DFT results

Sc3AlN4 in R-3m, rhombohedral, (11-20) slab, 7.8 Å thick layer; hybrid DFT (HSE06); calculated minimum direct band gap: 1.327 eV
Mo2S3Se in Pmn21, orthorhombic, freestanding sheet, thickness of 2 layers; PBE+D3(BJ); calculated minimum direct band gap: 1.318 eV
MgCdZn2O4 in Amm2, orthorhombic; HSE06@PBE; calculated minimum direct band gap: 2.294 eV
SnO (tin monoxide) in Pnma, orthorhombic, freestanding sheet, thickness of 4 layers; rVV10; calculated minimum direct band gap: 2.230 eV; vs experiment: bulk SnO (P4/nmm): smallest direct gap = 2.27 eV
4H-SiC in P63mc; PBE0@PBE; calculated minimum direct band gap: 5.046 eV; vs experiment: SiC (3C, F-43m): smallest direct gap = 6.0 eV (298 K)
In2SeS in P3m1, sheet, 1 layer; WC; calculated minimum direct band gap: 1.785 eV
galena (lead sulfide) in Fm-3m, cubic, (110) slab, 18.8 Å thick layer; hybrid DFT (HSE06); calculated minimum direct band gap: 0.561 eV; vs experiment: bulk PbS (rocksalt, Fm-3m): smallest direct gap = 0.41 eV (300 K)
Ga2TeSe in Cm, monoclinic, freestanding sheet, 1L; PBE+D3(BJ); calculated minimum direct band gap: 1.510 eV; vs experiment: GaTe0.5Se0.5 (alloy, monoclinic, C2/m): band gap = 1.8 eV (nanostructure, photoluminescence)
ScAlN2 in P4/mmm, tetragonal; HSEsol; calculated minimum direct band gap: 1.780 eV
GaAl2P2As in P3m1, trigonal, (11-20) slab, 5.9 Å thick layer; HSE06@PBE; calculated minimum direct band gap: 1.141 eV
Sr2TiSnO6 in I4/m, tetragonal, (100) slab, 11.3 Å thick layer; PBE0; calculated minimum direct band gap: 4.974 eV
Al2PAs in R3m, rhombohedral, (11-20) slab, 9.9 Å thick layer; HSEsol; calculated minimum direct band gap: 1.931 eV